Computed values

| Compound | Symmetry | Case | Functional | Remark | Result | observed |
|---|---|---|---|---|---|---|
| Nb5BGe3 | P63/mcm | Sb substituting for Ge, 16.7% Sb | optB88-vdW | - | electronic DOS in a window of about ±0.4 eV centered on the Fermi energy 0.554 states/eV per atom | - |
| V3Fe2 | P4/mmm | (110) surface, t_film = 8.1 Å | SevenNet-0 (machine-learned potential) | - | specific surface energy 2.06 J m⁻² | - |
| Ru5Co7 | P3m1 | - | PBEsol | - | electronic DOS in a window of about ±0.4 eV centered on the Fermi energy 1.117 states/eV per atom; spin polarization ratio near the Fermi energy -15.59 %; largest local magnetic moment (spin contribution) 1.681 μB | - |
| RbMgBi | P4/nmm | (100) surface, t_film = 9.9 Å | PBEsol | - | EA 2.84 eV | - |
| Ta3W3Si2Ge | P-62m | - | r2SCAN | - | electronic DOS in a window of about ±0.4 eV centered on the Fermi energy 0.347 states/eV per atom; E_mix (ref. TaWSi and TaWGe, both P-62m) 51.29 meV per atom | - |
| hexagonal perovskite Ba5Ta4O15 | - | Ta-site Ir (Ir_Ta) (3-fold site), sublattice concentration 1/4 | r2SCAN | doubtful: differences from other cells or methods may come from unequal k-meshes, smearings or other settings | largest local magnetic moment (spin contribution) 0.829 μB | - |
| H4MnO2Br2 | C2/m | - | optB88-vdW | not the ground state | largest local magnetic moment (spin contribution) 4.493 μB | - |
| ordered In0.5Ga0.5Se | Pmma | In-site Hg (Hg_In), sublattice concentration 1/8 | LDA | doubtful | total magnetic moment per cell 0.000 μB; largest local magnetic moment (spin contribution) 0.000 μB | - |
| Li4Y3LuPt4Ge4 | P-43m | - | r2SCAN | doubtful: the cell isn't fully relaxed | hole conductivity effective mass (directional harmonic mean) 0.207 m0; E_mix (ref. LiLuPtGe and LiYPtGe, both F-43m) -0.064 meV per atom | - |
| CdCo2F6 | P-31m | - | PBEsol+DMFT | - | largest long-lived d-shell local moment in the paramagnetic state 2.930 μB; maximum instantaneous local moment of a d shell 2.942 μB | - |
| Ti2NbCN2 | I4mm | - | r2SCAN | - | electronic DOS in a window of about ±0.2 eV centered on the Fermi energy 0.314 states/eV per atom | - |
| SrRhAs | P63/mmc | neutral Sr interstitial, 24-atom cell | r2SCAN | - | largest host-atom relaxation distance 1.096 Å | - |
| Y5IrRhO12 | C2 | - | PBEsol | - | electronic DOS in a window of about ±0.4 eV centered on the Fermi energy 0.383 states/eV per atom; spin polarization ratio near the Fermi energy 2.74 %; polycrystalline shear modulus in the Voigt-Reuss-Hill approximation 67.83 GPa; Hill-averaged Young's modulus 178.4 GPa; largest local magnetic moment (spin contribution) 0.603 μB; E_mix (ref. Y5Ir2O12 and Y5Rh2O12, both C2/m) -10.04 meV per atom | - |
| SeO2 | Pmc21 | Se-site Bi (Bi_Se) (site 2 of 2), sublattice concentration 1/8 | CAM-B3LYP | - | calculated gap between the highest occupied and lowest unoccupied levels 5.216 eV; total magnetic moment per cell 1 μB; largest local magnetic moment (spin contribution) 0.704 μB | - |
| LaPd6Te2 | Cm | neutral Pd vacancy defect (Vac_Pd) (next to 4 La and 8 Pd), 36-atom simulation cell | HSE06 | - | electronic DOS in a window of about ±0.4 eV centered on the Fermi energy 0.399 states/eV per atom | - |
| ordered Zr0.25Ti1.75C | Pm | neutral C vacancy defect (Vac_C) (site 3 of 3), 36-atom cell, μi = μi(pure element) | r²SCAN+D3(BJ)-ATM | - | E_f 3.28 eV | - |
| AlB2-type ZrB2 | - | Zr-site Ga (Ga_Zr), sublattice concentration 1/8 | r2SCAN | - | energy of substitution 5.39 eV | - |
| Fe2NiGa | P4/mmm | neutral Ga vacancy defect (Vac_Ga), 32-atom cell, μi = μi(pure element) | PBEsol | - | E_f 3.11 eV | - |
| CaY3Zr2N6 | C2/m | (100) surface, 14.2 Å film | HSE12s | doubtful: it includes the strain energy of another functional's geometry | specific surface energy 1.33 J m⁻² | - |
| 1T-HfTe2 | - | Hf-site Al (Al_Hf), sublattice concentration 1/9 | r²SCAN+rVV10 | - | energy of substitution 2.19 eV | - |
| Cd2Hg2STe3 | P1 | neutral Te vacancy defect (Vac_Te) (site 3 of 3), 32-atom cell, μi = μi(pure element) | HSE06 | doubtful: it includes the strain energy of another functional's geometry | E_f 1.55 eV | - |
| Gd2ZnO4 | C2/m | Zn-site Ag (Ag_Zn), sublattice concentration 1/4 | PBEsol | doubtful | total magnetic moment per cell 55 μB | - |
| Fe3Ni3Pt8In2 | Fmm2 | - | LDA | doubtful: it includes the strain energy of another functional's geometry | heat of formation -0.20 eV atom⁻¹ | - |
| Y3Ru2Ge4 | C2/m | (010) surface, t_film = 6.4 Å | PBEsol | - | electronic DOS in a window of about ±0.2 eV centered on the Fermi energy 0.770 states/eV per atom | - |
| ZrNbCN | Pmm2 | Se substituting for N (next to 4 Nb and 2 Zr), 1 in 8 | r²SCAN+rVV10 | - | energy of substitution 3.13 eV | - |
| ordered Cd0.25Zn0.75Te | R3m | - | r2SCAN | - | volume 30.2 Å^3/atom | - |
| NbCrMo | Imma | - | HSE06 | - | electronic DOS in a window of about ±0.4 eV centered on the Fermi energy 0.698 states/eV per atom; E_mix (ref. NbCr2 and NbMo2, both Fd-3m) 22.41 meV per atom | - |
| CaLa2Cu2O6 | I4/mmm | - | HSEsol | - | calculated bandgap 0.00 eV | - |
| VMo | Fd-3m | - | mBEEF | doubtful: it includes the strain energy of another functional's geometry | heat of formation -0.12 eV atom⁻¹ | - |
| WMo2VSe8 | Pmm2 | - | HSEsol+SOC | - | electronic DOS in a window of about ±0.4 eV centered on the Fermi energy 0.208 states/eV per atom | - |
| orthorhombic YbCoO3 | - | - | MACE-MPA-0+D3(BJ) (machine-learned potential) | - | volume 9.9 Å^3/atom | volume = 10.06 Å³/atom (diffraction) |
| La2PdAgGe2 | P-6m2 | - | PBEsol | - | electronic DOS in a window of about ±0.4 eV centered on the Fermi energy 0.731 states/eV per atom | - |